Li3Al2GaO6 (C2/m) | MS2 | calculated min. direct gap 5.825 eV
KSbS2 (R-3m) | TPSS | calculated min. direct gap 1.489 eV [observed: KSbS2 (C2/c): band gap 1.67 eV (polycrystal, 300 K, database entry flagged as not calculated)]
Sb4S3Se3 (Pm), -0.5% uniaxial strain along [010] | HSE06 hybrid DFT | calculated min. direct gap 1.567 eV [observed: Sb4S3Se3 (alloy, Pnma): band gap 1.33 eV (nanostructure, optical absorption)]
trigonal HfSiC<sub>2</sub> (P3m1, trigonal) | HSEsol | calculated min. direct gap 1.899 eV
rhombohedral MgIn<sub>2</sub>TiS<sub>6</sub> (R3, rhombohedral) | AM05 | calculated min. direct gap 1.061 eV
trigonal ordered Cd<sub>0.375</sub>Zn<sub>0.625</sub>S (P3m1, trigonal), +3% [1-100] uniaxial strain, lateral dimensions fixed | HSEsol | calculated min. direct gap 2.168 eV
tetragonal WO<sub>3</sub> (tungsten trioxide) (P4/nmm, tetragonal) | DFT (PBE) | calculated min. direct gap 0.519 eV [observed: WO3 (P21/c): smallest direct gap 3.5 eV (direct optical gap, photoelectrochemical)]
In6Se5S, sheet, -2.4% biaxial strain in its plane | HSE06@PBE | calculated min. direct gap 2.895 eV
rhombohedral ordered Ga<sub>0.5</sub>In<sub>0.5</sub>N (R-3m, rhombohedral), (0001) biaxial strain, ε<sub>∥</sub> = -3.6%, ε<sub>⊥</sub> = 0 | r2SCAN+rVV10 | calculated min. direct gap 1.555 eV [observed: Ga0.5In0.5N (alloy, wurtzite, P63mc): band gap 1.75 eV (film, 295 K, optical absorption)]
trigonal ordered InP<sub>0.5</sub>As<sub>0.5</sub> (P3m1, trigonal) | GW (G₀W₀@PBE) | calculated min. direct gap 0.615 eV
cesium magnesium bromide (P6<sub>3</sub>/mmc, no. 194) | HSE06@PBE | calculated min. direct gap 5.406 eV
orthorhombic ordered Sc<sub>0.5</sub>Ga<sub>0.5</sub>BN<sub>2</sub> (Amm2, orthorhombic) | DFT (PBE) | calculated min. direct gap 2.050 eV